Calculated properties

[PET-MAD-S 1.6 (machine-learned potential)] Cs₂AgF₄ (I4/mmm): energy of formation = -2.32 eV/atom
[MACE-MPA-0 (machine-learned potential)] LaTaO4 (Cmc21), (010) surface, 7.5 Å film: surface energy = 0.68 J/m2
[PBE+D3(BJ)] ordered In₀.₇₅Ga₀.₂₅Se (Pm), nanosheet, 1 layer (remark: doubtful): ionization energy = 5.91 eV
[DFT-PBE] α-MgH₂: volume = 10.2 Å³/atom; vs lab value: volume 10.27 Å³/atom (diffraction)
[DFT-PBE] Ta₂WSi₆(001) surface (C222), 19.7 Å film: work function = 4.09 eV
[DFT (r2SCAN)] YAgPb (P6̄2m) (remark: doubtful: the average over energy may be far from the value at the Fermi level itself, and can even change the other way): density of states within about 0.4 eV of the Fermi level = 0.190 states/eV per atom
[hybrid DFT (HSE06)] SiP, sheet: ionization energy = 6.28 eV
[DFT-PBE] SnPbTe₂ (P4/nmm), neutral Pb_Te (next to 5 Pb and 1 Sn), 32-atom cell, from the pure elements (remark: doubtful: it includes the strain energy of another functional's geometry): defect formation energy = 2.01 eV
[PET-OMat-S+D3(BJ) (machine-learned potential)] Cs₄HfZrIBr₁₁ (Cm): transverse speed of sound in a polycrystal = 1.100 km/s, elastic Debye temperature = 110.0 K
[DFT-PBEsol] RuNiAl4 (R-3m), (11-20) surface, 4.0 Å film: mean distance to the nearest neighbour = 2.385 Å, distance between the film's outermost nuclei = 2.202 Å, shortest distance between two atoms = 2.367 Å
[PET-OMat-S+D3(BJ) (machine-learned potential)] ordered In₀.₅Al₀.₅P (P1), Sn_Al (site 4 of 4), 1 in 8: substitution energy = 1.31 eV
[PW91] HfZrTaSe₆, nanosheet: density of states within about 0.4 eV of the Fermi level = 0.327 states/eV per atom